How well do first-principles methods describe DyAl3Cl12 (P3112)?

Volume: calculated: r2SCAN+rVV10 29.47 Å³/atom | lab: 31.05 Å³/atom (diffraction)